r²SCAN run on monoclinic ordered PbSe₀.₅Te₀.₅(010) surface [C2/m], 11.1-Å-thick slab finished: calculated band gap = 0.5 eV; vs observed: bulk PbSe0.5Te0.5 (alloy, Fm-3m): band gap 0.3 eV (300 K, optical gap)
r2SCAN+rVV10 run on tetragonal MgNiSi(100) surface [P4/nmm], 7.7-Å-thick slab finished: calculated band gap = 0.0 eV
HSE run on Sr₂MgAu, thin (110)-oriented layer, roughly 8 angstroms thick, using the ordered phase's crystallographic axes, outermost gold atoms replaced by silver finished: calculated band gap = 0.0 eV
HSE run on hexagonal Ti₂NiAl₃ [P6₃/mmc] finished: calculated band gap = 0.0 eV
GGA-PBEsol run on rhombohedral Pd₂Ni₃(101̄1) surface [R3̄m], 9.0-Å-thick slab finished: calculated band gap = 0.0 eV
r²SCAN run on Ga₃PAs₂, thin (010)-oriented layer, ~10 Å thick ({10-10} of the parent hexagonal lattice) finished: calculated band gap = 1.3 eV
HSE run on orthorhombic Sn₂Si₃C₄Ge [Imm2] finished: calculated band gap = 0.0 eV
HSE run on GdPt2Si2 [P4/nmm], (100) surface, 8.3 Å film finished: calculated band gap = 0.0 eV
N12 run on orthorhombic Pd₄Ag(001) surface [Immm], 13.8-Å-thick slab finished: calculated band gap = 0.0 eV
DFT-LDA run on Ag3Sn4 [C2/m], (001) surface, 5.5 Å film finished: calculated band gap = 0.0 eV
HISS run on rhombohedral ordered InAs₀.₄Sb₀.₆ [R3̄m] finished: calculated band gap = 0.0 eV; vs observed: InAs0.4Sb0.6 (alloy, F-43m): optical gap 0.1 eV (298 K, approximate composition of gap minimum; may be raised by Moss-Burstein shift, optical absorption)
r²SCAN run on InGa3N2As2 [R3m] finished: calculated band gap = 0.0 eV
r²SCAN run on orthorhombic Ti₂VGe₆(001) surface [C222], 6.7-Å-thick slab finished: calculated band gap = 0.0 eV
HSE run on cubic Hf₆ZrTiN₂ [Fm3̄m] finished: calculated band gap = 0.0 eV
HSE run on orthorhombic Bi₄O₄TeS [Cmmm] finished: calculated band gap = 0.9 eV
HSE run on orthorhombic LaBiO₂Te [Fmm2] finished: calculated band gap = 1.4 eV